formula  space group  system  experimental value  functional  remark  result
Al3 Nb2 Rh1  P63/mmc, No. 194  neutral missing Rh atom (v_Rh), 36-atom cell  -  r²SCAN-L  -  DOS near EF (about ±0.4 eV) 0.637 states/eV per atom
Bi2 In6 Ni1  P31m, No. 157  neutral interstitial Bi (Bi_i), 27-atom cell  -  BEEF-vdW  doubtful: the cell, or its vacuum, may be too small for this result  DOS near EF (about ±0.4 eV) 0.451 states/eV per atom
La2PdGe2  C2/m  -  -  EV93  -  DOS near EF (about ±0.4 eV) 0.608 states/eV per atom
Ni2 Se3  R-3c, No. 167  neutral missing Se atom (v_Se), 30-atom cell  -  vdW-DF-cx  -  DOS near EF (about ±0.4 eV) 0.657 states/eV per atom
rhombohedral BiAlO3  R3c, No. 161  Ta replacing Bi (Ta_Bi), 1 in 8  -  rSCAN  -  total magnetization of the cell 2 Bohr magnetons; highest spin moment of any atom 1.241 Bohr magnetons
Bi1 Ca1  P4/mmm, No. 123  neutral missing Bi atom (v_Bi), 32-atom cell  -  r²SCAN+D3(BJ)-ATM+SOC  -  DOS near EF (about ±0.4 eV) 0.379 states/eV per atom
Sn2 V1(0001)  P6222, No. 180  4.9 Å film  -  HSE  -  calculated energy gap 0.00 eV
SnPt2O6  -  neutral Pt vacancy in a sheet, 27-atom cell  -  revTPSS  doubtful  ionization energy 7.59 eV
Ga5 Hf2 Mo1  I4/mmm, No. 139  neutral missing Ga atom (v_Ga) (next to 6 Ga, 4 Hf and 2 Mo), 32-atom cell, from the pure elements  -  GGA-PBEsol  -  ΔEf 1.74 eV
In2 Li2 S6 Si1  Cc, No. 9  neutral missing In atom (v_In) (site 2 of 2), 44-atom cell  -  LDA  -  total magnetization of the cell 1 Bohr magnetons; highest spin moment of any atom 0.471 Bohr magnetons
Ni1 Si1(100)  Pmmn, No. 59  4.4 Å film  Ni1 Si1 (Pnma): work function = 4.84 eV  r²SCAN  doubtful  vacuum work function 4.74 eV
413 MAX phase Ti4AlN3  -  -  -  PBEsol+U  -  calculated energy gap between occupied and unoccupied states 0.000 eV
Hg4 Se1 Te4 Zn1  P1, No. 1  -  -  PET-OMat-S+D3(BJ) (machine-learned potential)  -  vt (polycrystal) 1.396 km/s; elastic-constant Debye temperature TD 146.5 K
Ni3Ga7  Im-3m  Pt substituting for Ni, 1 in 12  -  GGA-PBEsol  -  energy of substitution -0.53 eV
As2 In3 Sb1  Pmm2, No. 25  -  -  HSE  doubtful: the k-mesh, or the interpolation on it, may be too coarse  calculated max. energy gap near EF 0.268 eV; calculated energy gap between occupied and unoccupied states 0.268 eV
Ge4 Nb3 Ti2 Zr1  Amm2, No. 38  -  -  r²SCAN  -  calculated energy gap 0.00 eV
Al3 Cu3 Nb1 Ni3 Ti2  Imm2, No. 44  -  -  HSE  -  ΔEf -0.45 eV atom⁻¹
Mg2Zn3STe4  R3m  (11-20) surface, 8.6 Å film  -  PET-OMat-S+D3(BJ) (machine-learned potential)  -  surface energy 0.46 J m-2
Ag4 Al1 Zn2  Cmmm, No. 65  Si replacing Al (Si_Al), 1 in 4  -  r²SCAN  doubtful  DOS near EF (about ±0.4 eV) 0.251 states/eV per atom
As2 Ga3 In1 N2  Cmm2, No. 35  neutral missing Ga atom (v_Ga) (site 2 of 2), 32-atom cell  -  GGA-PBEsol  -  DOS near EF (about ±0.4 eV) 0.165 states/eV per atom
Al7 As5 In1 P3  Cm, No. 8  neutral missing P atom (v_P) (next to 2 Al and 2 In), 48-atom cell  -  r²SCAN  doubtful  total magnetization of the cell 0.333 Bohr magnetons; highest spin moment of any atom 0.038 Bohr magnetons
Ge1 Y1(001)  I41/amd, No. 141  5.3 Å film  -  r²SCAN  -  surface energy 0.98 J m-2
Ag1 F6 Pt1  R-3, No. 148  neutral missing F atom (v_F), 32-atom cell  -  r²SCAN  -  mean outward displacement of first-shell atoms from the defect site -0.082 angstrom; maximum atomic displacement in the host lattice 0.189 angstrom
Nb1 Pt6 Sn1  P4/mmm, No. 123  -  -  BEEF-vdW  -  DOS near EF (about ±0.4 eV) 0.623 states/eV per atom
O1 Sc3 Zn1  Pm-3m, No. 221  F replacing O (F_O), 1 in 7  -  vdW-DF3-opt2  -  DOS near EF (about ±0.4 eV) 0.514 states/eV per atom
MgY2CrB  P4/mmm  -  -  HSE  -  calculated energy gap 0.00 eV
Co1 In2 Sc3  P4/mmm, No. 123  neutral missing Co atom (v_Co), 24-atom cell, from the pure elements  -  HSE  doubtful: it includes the strain energy of another functional's geometry  ΔEf 2.17 eV
F6 Ni1 Pd1  R-3, No. 148  -  saturation moment per atom = 0.177 μB (LiSbF6 type, 4.2 K, magnetization vs 1/H)  HSE  -  total magnetic moment per atom 0.25 μ_B/atom
As1 P1  P21/m, No. 11  isolated sheet, 2 layers  bulk As1 P1 (alloy, Cmce): band gap = 0.23 eV (FTIR absorption)  HSE06+D3(BJ)  -  calculated Eg^dir 1.734 eV
Hf2IrAl3  P63/mmc  -  -  PET-OMat-S (machine-learned potential)  -  ΔEf -0.73 eV atom⁻¹
Ti2MnIn  P4/mmm  -  -  HSE  -  calculated energy gap 0.00 eV
Fe1 V2 W1  Fm-3m, No. 225  Nb replacing vanadium (Nb_V), 1 in 16  -  GGA-PBEsol  -  energy of substitution 0.53 eV